| Crystal | Space group | System | Theory | Mean atomic volume [Å³ per atom] | lab value |
|---|---|---|---|---|---|
| ZrMnNi4 | F-43m, No. 216 | - | DFT (r2SCAN) | 13 | - |
| Nb2WO8 | Pmn21, No. 31 | - | DFT (r2SCAN) | 14 | - |
| CaCdGe2N4 | I-4, No. 82 | - | r2SCAN+rVV10 | 13 | - |
| Ti3CuSi3 | Cmcm, No. 63 | - | DFT (r2SCAN) | 14 | - |
| Cu2BeSiTe4 | Pc, No. 7 | - | hybrid DFT (HSE06) | 25 | - |
| Cs2Ba4CuZn4Ge4Si25 | I-4, No. 82 | - | DFT (r2SCAN) | 22 | - |
| Mn5Al8 | I-43m, No. 217 | - | DFT (r2SCAN) | 14 | - |
| PbTi4Ge6MoF32 | Pm, No. 6 | - | r2SCAN+U+rVV10 | 15 | - |
| Ni9Al6Si10 | R-3m, No. 166 | - | DFT (r2SCAN) | 13 | - |
| Al2Se3 | Cc, No. 9 | - | r2SCAN+rVV10 | 25 | volume = 24.63 Å³/atom (diffraction) |
| Ba2Ag3C8 | R-3m, No. 166 | - | r2SCAN+rVV10 | 17 | - |
| CdFe16Ge7O32 | Cm, No. 8 | - | r2SCAN+U | 11 | - |
| Nb2SiS4F3 | R3m, No. 160 | - | vdW-DF3-opt2 | 20 | - |
| ZnScGaTiO6 | P2/m | - | DFT (r2SCAN) | 11 | - |
| BaMgTaN3 | Cmcm | - | DFT (r2SCAN) | 15 | - |
| Sn2(BF4)F3 | P21/m, No. 11 | NM calculation | r2SCAN+rVV10 | 15 | Sn2(BF4)F3 (P21/c): volume = 16.80 Å³/atom (diffraction) |
| RbClO4 | P63mc, No. 186 | - | r2SCAN+rVV10 | 19 | RbClO4 (Pnma): volume = 16.82 Å³/atom (diffraction) |
| Zr5CN4 | C2/m | - | DFT (r2SCAN) | 12 | - |
| Ba2YInO5 | Ima2, No. 46 | - | DFT (r2SCAN) | 18 | - |
| HfSiTe | I4/mmm, No. 139 | - | r2SCAN+D4 | 23 | HfSiTe (P4/nmm): volume = 21.84 Å³/atom (diffraction) |
| CsLa4InTe4 | R-3m, No. 166 | - | r2SCAN+rVV10 | 37 | - |
| BaSrCa4Ru8Si8 | P-42m | - | DFT (r2SCAN) | 19 | - |
| Sr5Ta6O20 | P-1, No. 2 | - | DFT (r2SCAN) | 14 | - |
| Fe5Co9NiSi5 | Imm2, No. 44 | - | DFT (r2SCAN) | 11 | - |